First-principles data

According to DFT-LDA, Ge substituting for P in MgP2H10O10 (P-1) (1 in 4) has a net magnetic moment of the simulation cell (spin only) of 1 μ_B and a max. atomic spin moment ms of 0.198 μ_B.
At the DFT (r2SCAN) level, a Cd-for-Mg substitution (next to 3 Ir and 5 Rh) in Mg4IrRh3 (R-3m, rhombohedral) (sublattice concentration 1/16) shows a density of states within about 0.4 eV of the Fermi energy of 0.685 states/eV per atom.
According to DFT (r2SCAN), VP (I4_1md, tetragonal) has an average volume per atom of 13.2 Å^3/atom. Measurements on VP (P63/mmc) find a volume of 13.62 Å³/atom (diffraction).
According to HISS, a thin film exposing the (100) face of Al2BP3 (thickness ≈ 7 Å, indices referred to the ordered cell, As substituted for the outermost P) has a computed band gap of 1.67 eV.